Simulation summary

intermetallic V5Mg in Cmmm by HSE06 → volume 14.1 Å³ per atom
fluorite-type PtAl2 in Fm-3m, -1.2% uniaxial strain along [001] by r²SCAN → volume 17.1 Å³ per atom; vs experiment: unstrained PtAl2 (Fm-3m): volume 17.20 Å³/atom (diffraction)